DFT results

* moncheite (PtTe2): PBEsol density of states within about 0.2 eV of the Fermi level 0.417 states/eV per atom, mean Fermi velocity 5.803 10⁵ m/s
* MnFe2Hf3Sb6 (P-31m): r2SCAN volume 20.7 Å³ per atom
* Sn3SiGe (R3m): PBEsol+D3 (remark: doubtful: it includes the strain energy of another functional's geometry) energy of mixing from Sn3Ge2 and Sn3Si2 in the R3m structure 3.248 meV/atom
* WNbS2TeSe (Pm, no. 6): LDA (remark: doubtful: it includes the strain energy of another functional's geometry) energy of mixing from WNbS2Se2 and WNbS2Te2 in the R3m structure -6.753 meV/atom
* Nb3Sb (Pm-3n), -1.2% biaxial strain in the (110) plane: PBEsol volume 17.7 Å³ per atom [measured: unstrained Nb3Sb (Pm-3n): volume 18.19 Å³/atom (diffraction)]
* MoRuIrO6 (P3m1), -1% biaxial strain in the (0001) plane: HSE12s volume 9.3 Å³ per atom
* wurtzite AlN (P63mc), +4.5% shear strain between [1-100] and [11-20]: PBEsol on HSE06 bands with spin–orbit coupling electron mobility at 300 K (mean over directions) 845.6 cm²/(V s), hole mobility at 300 K (mean over directions) 57.99 cm²/(V s) [measured: unstrained AlN (P63mc): electron mobility 426 cm²/(V s); unstrained AlN (wurtzite, P63mc): hole mobility 14 cm²/(V s) (300 K, intrinsic)]
* L21 TaNi2Al: PBEsol lowest optical phonon at the zone centre (negative if imaginary) 126.2 cm⁻¹
* AgNi2Ga (P4/mmm, no. 123): r2SCAN lowest optical phonon at the zone centre (negative if imaginary) 113.1 cm⁻¹
* K4Se3S (P3m1): PBEsol bulk modulus 16 GPa
* AgZnAsO4 (I-4, no. 82), (001) biaxial strain, ε = +1.5%: mBJ calculated band gap 2.99 eV
* Ag2B (P63/mmc): AM05 (remark: without LO-TO splitting) top optical phonon 459 cm⁻¹
* Ti2Mo2Rh (I4/mmm, no. 139): PET-OMat-S (machine-learned potential) (remark: without LO-TO splitting) top optical phonon 309 cm⁻¹
* NiGe (P4/nmm, no. 129), (110) biaxial strain, ε = -4.5%: HISS lowest optical phonon at the zone centre (negative if imaginary) 104.3 cm⁻¹
* Rh2AgGe (P4/mmm): HSE06 (remark: without LO-TO splitting) top optical phonon 274 cm⁻¹
* CuAl (P42/mmc): PET-OMAD-S (machine-learned potential) volume 13.2 Å³ per atom [measured: CuAl (C2/m): volume 14.03 Å³/atom (diffraction)]